{"formula": "Zn₂Hg₂SeTe₃", "sg": "P1", "xc": "PBEsol", "volume [A^3/atom]": 29.8}
{"formula": "β-Si₃N₄", "xc": "HSE06", "volume [A^3/atom]": 10.3, "experiment": "volume = 10.39 Å³/atom (150 K, diffraction)"}
{"formula": "Sn₂Zn₂As₂PSb", "sg": "P1", "xc": "SevenNet-0 (machine-learned potential)", "volume [A^3/atom]": 26.7}
{"formula": "Ga₂AlCu₃Te₆", "sg": "P31m", "xc": "PBEsol+D3(BJ)", "volume [A^3/atom]": 26.0}
{"formula": "As2Se3", "sg": "C2/m", "xc": "r2SCAN+D3(BJ)", "volume [A^3/atom]": 24.0, "experiment": "volume = 23.13 Å³/atom (diffraction)"}
{"formula": "WTaSe₄", "sg": "Pmma", "xc": "rVV10", "volume [A^3/atom]": 22.1}
{"formula": "SiBiTe₃", "sg": "P-31m", "xc": "BEEF-vdW", "volume [A^3/atom]": 37.1}
{"formula": "Sc₂Sr₂O₅", "sg": "C2/m", "xc": "SevenNet-0 (machine-learned potential)", "volume [A^3/atom]": 15.2}